formula, symmetry, theory, atomic volume [Å3/atom], measured
MgZn4O5, I-4, SevenNet-l3i5 (machine-learned potential), 12.4, -
thortveitite-type V₂Cd₂O₇, -, MACE-MPA-0 (machine-learned potential), 15.0, "V2Cd2O7 (P-1): volume 12.79 Å³/atom (296 K, diffraction)"
SnGeCSi₂, "Cm, no. 8", r²SCAN, 18.4, -
Na₂H₆SeSO₁₀, "P1, no. 1", LDA, 10.3, -
WMoO₆, "P4mm, no. 99", PET-OMat-S (machine-learned potential), 14.3, -
L12 PtPd₃, "Pm3̄m, no. 221", r²SCAN, 15.0, -
TiZrPb₂O₆, "Amm2, no. 38", PBE, 14.4, -
Ge₂Sb₂Se₅, "P3̄m1, no. 164", rev-vdW-DF2, 25.1, -